Computed values

According to Tersoff (force field), ordered Si0.625Ge0.375 (P-43m) (uniaxial [110] strain of -1.5%) has a strain-induced change in total energy of 2.120 meV/atom and a uniaxial stress (tension positive) of -2.156 GPa. At the r2SCAN level, AlInMgO4 (R3m) (uniaxial strain ∥ [1-100]: +2%, transverse dimensions constant) shows a CBM effective mass of 0.32 mₑ. At the PBE level, PbSbO3 (Pm-3m) shows a V/N of 15.1 Å³/atom. At the MACE-MPA-0 (machine-learned potential) level, Zn2SnO3 (I-4m2) shows a V/N of 14.4 Å³/atom. At the r2SCAN+D3(BJ) level, PbSnCs2Cl6 (P4/mmm) shows a calculated smallest valence-to-conduction band gap at the same k-point of 1.379 eV. At the PBE level, scandium orthoborate (R-3c) (at the lattice parameters of AlBO3) shows a directionally averaged hole effective mass (harmonic mean) of 1.330 mₑ. At the LDA level, GeBiSb3Te7 (P3m1) (remark: doubtful: the gap is so narrow that the bands may be inverted) shows a CBM effective mass of 0.11 mₑ. According to r2SCAN, palladous oxide (P6_3mc) has a DOS near EF (about ±0.2 eV) of 0.571 states/eV per atom and an average Fermi velocity of 3.068 10⁵ m/s. At the MACE-MPA-0 (machine-learned potential) level, Ti3Hf2CrN6 (P-6) shows a compression modulus of 212 GPa. At the r2SCAN+D4 level, portlandite (CaH2O2) (+4.5% isotropic strain within the (0001) plane) shows a V/N of 11.3 Å³/atom. Experimentally, unstrained CaH2O2 (P-3m1) has a volume of 10.96 Å³/atom (diffraction). At the PBEsol level, Pt2NiAg2Cu7 (Pmmm) shows a distance from copper to the furthest atom in its first coordination sphere of 2.751 angstrom. At the PBEsol level, Sn2Cu3Co3 (Pmm2) (uniaxial [100] strain of +2.4%) shows a distance from copper to the furthest atom in its first coordination sphere of 2.817 angstrom and an average lateral strain of -0.728 %. At the GW (G0W0 from PBE) level, ordered W0.5Mo0.5Se2 (P-6m2) (+2% isotropic strain within the (0001) plane) shows a calculated electronic band gap of 1.15 eV. Measurements on W0.5Mo0.5Se2 (monolayer, P63/mmc) find an optical gap of 1.57 eV (monolayer, 300 K, photoluminescence). According to MACE-MPA-0 (machine-learned potential), rhombohedral perovskite lanthanum aluminium oxide (uniaxial [11-20] strain of +2.25%) has a V/N of 11.3 Å³/atom. When unstrained LaAlO3 (R-3c) is measured, the volume is 11.05 Å³/atom (diffraction). At the MACE-MPA-0 (machine-learned potential) level, WNbC (P4/nmm) shows an elastic stiffness constant C44 of 112.8 GPa, a ν (Hill average) of 0.311, a longitudinal sound speed in the polycrystalline material of 6.309 km/s, a transverse acoustic velocity vT in polycrystalline form of 3.306 km/s and an elastic Debye temperature θD of 464.9 K. At the PBE level, Co7Cu (Cmm2) shows a DOS near EF (about ±0.2 eV) of 0.956 states/eV per atom, a near-EF spin polarization of -68.88 % and a maximum local spin moment of 1.757 μ_B.